Calculated properties

At the GGA-PBE level, Na₂In₂GeS₆ (Cc) (+1.5% axial strain in the [100] direction) shows a cell parameter a of 12.45 Å, a b-axis length of 7.971 Å, a c-axis lattice parameter of 12.52 Å, a crystallographic density Dx of 3.053 g/cc, a mean distance to the closest neighbouring atom of 2.431 Å and a shortest Na–neighbor distance in the first coordination shell of 2.793 Å. Experiment gives Na2In2GeS6 (Cc) a = 12.165, b = 7.821, c = 12.236 Å (single crystal, 293 K, single-crystal X-ray diffraction, on the paper's own axes). Experiment gives unstrained Na2In2GeS6 (monoclinic, Cc) a density of 3.255 g/cm³ (from X-ray cell). At the GGA-PBE level, C16 Zr₂Ni (biaxially strained by +3% in the (001) plane, cell otherwise fixed) shows a mean distance to the closest neighbouring atom of 2.758 Å, a shortest Zr–neighbor distance in the first coordination shell of 2.827 Å and a maximum distance from Zr to its first-shell neighbors of 3.544 Å. At the PET-OMat-S (machine-learned potential) level, Ca₃Ag₃P₂As (P6̄) shows a cell volume per atom of 20.7 Å^3/atom. At the LDA level, rock-salt lead monosulfide shows a bulk modulus of 64 GPa. Experiment gives PbS (Fm-3m) a bulk modulus of 52.88 GPa (galena, 298 K). At the GGA-PBE level, SrGaGeH (P3m1) (-2% (101̄0) biaxial strain) shows a c-axis lattice parameter of 4.928 Å, a crystallographic density Dx of 5.001 g/cc, a mean distance to the closest neighbouring atom of 2.142 Å, a shortest H–neighbor distance in the first coordination shell of 1.794 Å, a maximum distance from H to its first-shell neighbors of 1.794 Å and a perpendicular strain ε⊥ along the (101̄0) normal of 0.945 %. According to r²SCAN, ordered Zr₀.₅Ti₀.₅Si (Pmc2₁) has a density of states within about 0.2 eV of the Fermi energy of 0.256 states/eV per atom. At the GGA-PBEsol level, Ga₆P₅As (P3m1) shows a theoretical minimum direct band gap of 1.257 eV. At the GGA-PBE level, CaCoO₂ (P4/mmm) (-1% axial strain in the [100] direction) shows a density of states within about 0.2 eV of the Fermi energy of 0.765 states/eV per atom, a ⟨vF⟩ of 2.692 10⁵ m/s, a spin polarization near EF of -73.61 %, a maximum local spin moment of 1.666 μ_B, an E(ε) − E(0) of 0.704 meV per atom and a uniaxial stress (+ tensile, − compressive) of -1.599 GPa.